First-principles data

At the r²SCAN+U level, AcCoSbO6 (C2) shows an electron effective mass of 24.00 m_e. At the r²SCAN level, As2 Er1 Ni4 (P42/mnm, #136) shows a barycentre of the filled part of the As 4p band referenced to the Fermi energy of -4.88 eV. At the r²SCAN level, Ag4ZnAl3 (I4/mmm) shows a second-order elastic constant C11 of 145 GPa, a second-order elastic constant C12 of 87.5 GPa, a second-order elastic constant C13 of 84.6 GPa, a second-order elastic constant C33 of 115 GPa, a second-order elastic constant C44 of 22.4 GPa and a second-order elastic constant C66 of 38.1 GPa. At the r²SCAN level, Ba1 Ge1 Ir1 O6 (P312, #149) shows a ΔE_hull of 22 meV/atom, a crystal binding energy relative to isolated atoms of 5.05 eV atom⁻¹, a ρ of 6.30 g/cm3 and a spin-orbit-corrected formation energy per atom of -1.714 eV atom⁻¹. Measurements on SiP2 (Pnma) find an optical gap of 2.06 eV (5.5 K, A-exciton photoluminescence). At the r²SCAN + spin-orbit coupling level, orthorhombic SiP2 (Pnma) shows an electronic band gap at the r2SCAN+SOC level of 1.53 eV. According to r²SCAN, As3 Ir4 Sn1 Sr2 (P-4m2, #115) has an average net Bader charge per Sr atom of 1.40 e, an average net Bader charge per Ir atom of -0.81 e, an average net Bader charge per Sn atom of 0.74 e and an average net Bader charge per As atom of -0.10 e. At the r²SCAN shifted to the HSE06 gap level, Co1 H5 K2 (P4/mmm, #123) shows a refractive index extrapolated to infinite wavelength of 1.68, an ε_inf of 2.83, a n(589 nm) of 1.72, a birefringence in the long-wavelength limit of 0.046, a birefringence value (Δn) at λ = 589 nm of 0.057 and an Abbe value of 27. According to r²SCAN, Al1 Ni2 P1 (P21/c, #14) (remark: metallic, and in good metals electrons carry most of the heat) has a bulk modulus divided by modulus of rigidity of 2.12, a longitudinal sound velocity vL of 6.66 km/s, a transverse sound velocity of 3.58 km/s, an average speed of sound of 4.00 km/s, a TD of 518 K and a minimum lattice thermal conductivity κ_min of 1.5 W m⁻¹ K⁻¹.